Computed values

r²SCAN run on niter (KNO3), on the r2SCAN+rVV10 structure finished: high-frequency dielectric constant = 2.12
PBE0 run on europium gold antimonide EuAuSb in No. 194 finished: Debye temperature T_D = 205 K
HSEsol run on barium aluminum selenide BaAl4Se7 in No. 7 finished: calculated band gap = 3.4 eV
MS2 run on α-quartz-type GaAsO4 in P3121 finished: a-axis length = 4.997 Å, c lattice constant = 11.460 Å; vs measured: a = 4.997, c = 11.386 Å (experimental value quoted from Cambon et al.)
r²SCAN run on CdMoTeO6 in No. 113 finished: ΔE_f = -1.7 eV per atom
GGA-PBEsol run on FeI2 in P-3m1 finished: average volume per atom = 29 Å^3/atom
HSEsol run on GdCd4O(BO3)3 in No. 8 (remark: in its own antiferromagnetic order) finished: net magnetic moment μ = 0.0 μ_B/atom
revTPSS run on Mg2GeSe4 in No. 62 finished: average volume per atom = 24 Å^3/atom
LDA run on OsO4 in C2/c finished: a-axis length = 8.983 Å, unit cell dimension b = 4.267 Å, c lattice constant = 8.145 Å, crystallographic angle β = 116.47 deg
OFR2 run on palladium telluride PdTe2 in No. 164 finished: average volume per atom = 24 Å^3/atom; vs measured: volume = 23.90 Å³/atom (113 K, diffraction)
QSGW with the vertex run on CdI2-type GeI2 in No. 164, on the r2SCAN+rVV10 structure finished: calculated direct band gap = 2.88 eV; vs measured: band gap = 2.59 eV (optical measurement)
BLYP run on YbPO4 in No. 141 finished: Yb spin moment = 0.79 Bohr magnetons
r²SCAN+D4 run on spessartine (Mn3Al2Si3O12) finished: second-order elastic constant C33 = 314 GPa, second-order elastic constant C44 = 93.1 GPa, second-order elastic constant C66 = 93.1 GPa; vs measured: C44 = 95.2 GPa (spessartite, garnet, single crystal, 298 K, 95 mol% spessartite)
r²SCAN run on normal spinel MgAl2O4 finished: high-frequency dielectric constant = 2.90; vs measured: electronic permittivity = 3 (from n squared)
B3LYP run on Cs2MgSn3Se8 in P212121, on the r2SCAN+rVV10 structure (remark: it relaxed far from the starting structure) finished: calculated band gap = 2.5 eV; vs measured: band gap = 1.92 eV (orthorhombic)
HSE run on spinel-type K2Hg(CN)4 finished: average volume per atom = 25 Å^3/atom; vs measured: volume = 23.61 Å³/atom (diffraction)